Simulation summary

DFT-PBEsol run on B1 hafnium carbide, (110) slab, 4.9 Å film finished: DOS within ~0.2 eV of EF = 0.493 states/eV per atom
DFT-PBE run on ordered Na₀.₅Li₀.₅NbO₃ [R3], substitutional Pb on the Li site (PbLi), 1 in 4 finished: calculated largest energy gap near the Fermi level = 2.215 eV, calculated HOMO-LUMO gap = 0.000 eV
DFT (r2SCAN) run on InBP₂ [R3m], (112̄0) slab, 3.6 Å film finished: calculated smallest direct gap = 1.439 eV
DFT-PBEsol run on InCu₃O₂ [R3̄m], (0001) slab, 9.8 Å film finished: work function Φ = 4.62 eV
PBE+D3(BJ) run on Nb₅S₈ [C2/m], freestanding sheet, 2 layers finished: DOS within ~0.2 eV of EF = 0.336 states/eV per atom
DFT-PBEsol run on ordered InP₀.₇₅As₀.₂₅ [Amm2], neutral antisite P on the As sublattice (PAs), 32-atom cell finished: calculated largest energy gap near the Fermi level = 0.314 eV, calculated HOMO-LUMO gap = 0.314 eV
DFT (r2SCAN) run on Sc2InAlGaN5 [C2/m] (remark: doubtful: it includes the strain energy of another functional's geometry) finished: enthalpy of formation = -1.14 eV atom⁻¹
DFT-PBE run on Co3Ag3Cu3InPd2 [P3m1] (remark: doubtful: it includes the strain energy of another functional's geometry) finished: mixing energy relative to CoAgCuIn and CoAgCuPd in the P3m1 structure = -49.09 meV per atom
r²SCAN+D3(BJ) run on Sb₃GaSe₄Te₂ [Cm] finished: average interlayer spacing = 9.679 angstrom
PET-OMat-S (machine-learned potential) run on Sn₃Se₅S [R3] (remark: doubtful: it includes the strain energy of another functional's geometry) finished: mixing energy relative to SnS₂ and SnSe₂ in the P3̄m1 structure = 3.466 meV per atom
DFT-PBE run on NbMnN [I41md] finished: magnetic moment per atom = 0.58 μB/atom
DFT (LDA) run on ordered Sn₀.₅Si₀.₅O₂ [Pmn2₁], (100) slab, 8.9 Å film finished: ionization potential (IP) = 6.68 eV
HSE06@PBE run on InGaAlAs3 [Cm], (010) surface, 6.2 Å film finished: calculated band gap Eg = 0.91 eV
HSE06@PBE run on SiO2 [Pna21], (100) surface, 5.1 Å film finished: ionization potential (IP) = 9.76 eV; vs experiment: SiO2 (amorphous): ionisation energy 9.4 eV
MACE-MPA-0 (machine-learned potential) run on CaCoNiAs₂ [I4̄m2], (100) slab, 6.0 Å film finished: specific surface energy = 0.97 J/m^2
DFT (LDA) run on L12 MnNi3 [Pm-3m], (111) surface, 4.1 Å film (remark: doubtful: it includes the strain energy of another functional's geometry) finished: specific surface energy = 2.57 J/m^2
mBJ run on Ba₂SnPbO₆ [I4/m] finished: reciprocal of the direction-averaged inverse hole effective mass = 1.661 m0
DFT-PBE run on CsVBr₃ [P6₃/mmc], (112̄0) slab, 7.5 Å film (remark: not the ground state) finished: conduction band minimum below the vacuum level = 2.34 eV
DFT (LDA) run on Al7PAs6 [R3m], neutral P-on-Al antisite (site 3 of 7), 56-atom cell finished: calculated HOMO-LUMO gap = 0.000 eV
DFT-PBEsol run on Si₅C [I4̄m2] finished: length of lattice vector a = 3.573 angstrom, unit-cell edge length c = 15.42 angstrom, ρ_calc = 2.572 g/cm³, mean NN distance = 2.162 angstrom, shortest distance between non-H atoms = 2.038 angstrom
DFT-PBEsol run on Sc3B5As4P4 [Pm] finished: average volume per atom = 15.6 Å³ per atom
HSE06@PBE run on ordered W₀.₅Mo₀.₅Se₂ [Pmmn], freestanding sheet, 5 layers finished: ionization potential (IP) = 4.99 eV
HSE06@PBE run on t-hafnia, (100) slab, 7.1 Å film finished: calculated smallest direct gap = 5.566 eV; vs experiment: bulk HfO2 (monoclinic, P21/c): smallest direct gap 5.61 eV (powder, 300 K, diffuse reflectance)
r²SCAN+D3(BJ) run on Hf₃SSe₅ [Cm] finished: enthalpy of formation = -1.61 eV atom⁻¹
DFT (r2SCAN) run on hcp cobalt, substitutional Pt dopant (PtCo), 1 in 36 (remark: doubtful: it includes the strain energy of another functional's geometry) finished: ΔE_sub = -0.25 eV
r²SCAN+rVV10 run on 2H-WSSe, freestanding sheet, 2 layers (remark: doubtful) finished: conduction band minimum below the vacuum level = 3.47 eV
DFT-PBE run on Ga₃PAs₂ [Imm2], (100) slab, 3.9 Å film finished: conduction band minimum below the vacuum level = 3.49 eV
DFT (r2SCAN) run on Cu3Au-type Pt₃Mn finished: average volume per atom = 14.9 Å³ per atom; vs experiment: volume 14.83 Å³/atom (diffraction)
DFT-PBEsol run on aluminum nitride, (101̄0) slab, 16.2 Å film finished: specific surface energy = 2.31 J/m^2
DFT-PBE run on Ni3Fe, (111) film, about 8 Å thick, with Pd for the outermost Ni (remark: doubtful) finished: magnetic moment per atom = 1.09 μB/atom
PBE+D3(BJ) run on 2H-lead(II) iodide (remark: without LO-TO splitting) finished: highest-frequency Γ mode without LO–TO splitting = 111 cm^-1; vs experiment: PbI2 (P-3m1): highest zone-centre phonon 93.97 cm⁻¹ (film, Raman spectroscopy)
DFT (r2SCAN) run on CoCuSn2 [P-3m1], (10-10) surface, 3.4 Å film (remark: doubtful) finished: DOS within ~0.2 eV of EF = 0.992 states/eV per atom